Simulation summary

HfNi2Cu in I-4m2 by r²SCAN → density 11.48 g/cm3, nearest-neighbor distance averaged over all atoms 2.570 Å, lattice parameter a 3.635 Å, cell parameter along the c axis 7.871 Å, average of the 12 shortest interatomic distances from the Hf site 2.643 Å
BaLuPd2P2 in P-3m1, no. 164 by r²SCAN → atomic volume 21 A^3/atom
Ta2Co in I4/mcm, no. 140, -2% (110) biaxial strain by PET-OMAD-S (machine-learned potential) → E_strain 8.972 meV/atom, avg. in-plane stress (+ = tension) -4.931 GPa
BaCdO2 in P3121, no. 152 by r²SCAN (remark: doubtful) → direction-averaged hole mass m_h (harmonic mean) 4.019 m_e
Cd3HgS3Se in Amm2 by HSE → heat of formation -0.6 eV atom⁻¹
alpha-elemental tin in Fd-3m, no. 227, [110] axis strained uniaxially by -1% by PET-MAD-S 1.6 (machine-learned potential) → E_strain 0.724 meV/atom, uniaxial tensile stress (negative in compression) -0.574 GPa
Y3AlIn2O9 in Cc, no. 9 by MACE-MPA-0 (machine-learned potential) → atomic volume 14 A^3/atom
Hg2Zn3S2Te3 in R3m, no. 160 by GGA-PBEsol → incompressibility 52 GPa
MoW2Ru3Ni6 in C2/m, no. 12 by GAM → atomic volume 13 A^3/atom
Mg2SiO4 in P-3m1, +3.6% uniaxial strain along [11-20], other dimensions held by r²SCAN (remark: without LO-TO splitting) → maximum zone-center phonon frequency (no LO-TO splitting) 968 cm-1; vs experimental value: unstrained Mg2SiO4 (Fd-3m): highest zone-centre phonon 834 cm⁻¹ (Raman)
Ir4P4Te3S in R3, no. 146, -1.5% (0001) biaxial strain by HISS (remark: without LO-TO splitting) → maximum zone-center phonon frequency (no LO-TO splitting) 446 cm-1
W2TaMo3 in P4mm, no. 99 by r²SCAN → ρλ figure of merit for c-axis transport 8.983 10⁻¹⁶ Ω m²